Computed values

PBE gives Pb2C (Imma) a density of states N(E) averaged over approximately E<sub>F</sub> ± 0.2 eV of 0.422 states/eV per atom. PBE gives rhombohedral VCrO<sub>3</sub> (R32) a formation energy per atom of -2.1 eV per atom. PBE predicts that rhombohedral NaNbO<sub>3</sub> (sodium niobate) (R3c) has a calculated band gap of 2.7 eV. As measured, NaNbO3 (Pbcm) has a band gap of 3.26 eV. r2SCAN predicts that Hf3Nb3SnSb (R3) has a density of states N(E) averaged over approximately E<sub>F</sub> ± 0.2 eV of 1.139 states/eV per atom. LDA predicts that Na2H (P-3m1) (remark: doubtful; without LO-TO splitting) has a highest optical phonon frequency at Γ of 526 cm^-1. PBE gives trigonal AlWN<sub>2</sub> (P3m1) a density of states N(E) averaged over approximately E<sub>F</sub> ± 0.2 eV of 0.684 states/eV per atom, a ⟨v<sub>F</sub>⟩ of 2.368 10⁵ m/s, a G<sub>Hill</sub> of 103.7 GPa, a VRH-averaged elastic modulus E of 272.0 GPa, a second-order elastic constant C<sub>11</sub> of 374.4 GPa and a second-order elastic constant C<sub>12</sub> of 150.0 GPa. r2SCAN gives trigonal Ga<sub>3</sub>Te<sub>2</sub>S (P3m1) (P3m1 order with 33% unlike pairs) a volume of 23 Å³/atom. PBEsol predicts that KLiH2S2 (P-4m2) (at a pressure of 8 GPa) has an electron band mass of 0.35 m_0. SevenNet-0 (machine-learned potential) gives Ba2Zn3As2O2 (I4/mmm) (on the lattice of Sr2Zn3As2O2) (remark: without LO-TO splitting) a highest optical phonon frequency at Γ of 410 cm^-1. MACE-MPA-0 (machine-learned potential) predicts that GaAl2P3 (I-4m2) (+1% biaxial strain in the (100) plane) has a volume of 21 Å³/atom. PBE0 gives monoclinic Ge<sub>2</sub>SnN<sub>4</sub> (P2<sub>1</sub>/m) a calculated band gap of 3.0 eV. LDA predicts that cubic Ag (silver) (Fm-3m) has a ρ<sub>calc</sub> of 11.17 g/cm3, a mean nearest-neighbor separation of 2.831 Å, a cell length a of 4.003 Å and a shortest Ag–X distance (X any atom) of 2.831 Å. Experiment gives it a density of 10.5 g/cm³ (cubic close-packed) and a = 4.085 Å. PBEsol predicts that monoclinic Al<sub>4</sub>PAs<sub>3</sub> (Pm) (remark: doubtful) has an electron band mass of 0.29 m_0. LDA gives simple cubic arsenic a density of states N(E) averaged over approximately E<sub>F</sub> ± 0.2 eV of 0.398 states/eV per atom. PBE predicts that hexagonal Nb<sub>6</sub>TaN<sub>7</sub> (P-6m2) has a volume of 11 Å³/atom. MACE-MPA-0 (machine-learned potential) predicts that monoclinic ZnMnTe<sub>2</sub> (Cm) has a volume of 31 Å³/atom. SevenNet-0 (machine-learned potential) predicts that antifluorite Rb2O (Fm-3m) has a volume of 27 Å³/atom. When it is measured, the volume is 25.52 Å³/atom (diffraction). r2SCAN predicts that CaBaSn2O6 (P4/mmm) (using the CaPbSn2O6 cell parameters) has an electron band mass of 0.23 m_0. MACE-MPA-0 (machine-learned potential) gives orthorhombic CuCo (Cmmm) (remark: without LO-TO splitting) a highest optical phonon frequency at Γ of 249 cm^-1. PBE gives tetragonal Co<sub>8</sub>MoNb<sub>2</sub>Ti (P-4m2) a formation energy per atom of -0.2 eV per atom. PBE gives cubic VSrO<sub>3</sub> (-1.5% biaxial strain in the (110) plane, other dimensions held) a density of states N(E) averaged over approximately E<sub>F</sub> ± 0.2 eV of 0.328 states/eV per atom and an average in-plane stress (σ<sub>xx</sub> + σ<sub>yy</sub>)/2 (tensile > 0) of -6.934 GPa. RPBE+D3 gives orthorhombic AlGa<sub>3</sub>As<sub>4</sub> (Amm2) an electron band mass of 0.04 m_0. WC predicts that tetragonal ScMgS<sub>2</sub>I (I-4m2) has a calculated smallest direct gap of 2.134 eV. PET-MAD-S 1.6 (machine-learned potential) predicts that hexagonal Pb<sub>2</sub>Y (P6/mmm) has a formation energy per atom of -0.3 eV per atom. In the lab, Pb2Y (phase not stated) shows a formation enthalpy of -111.7 kJ/mol (direct isoperibol calorimetry).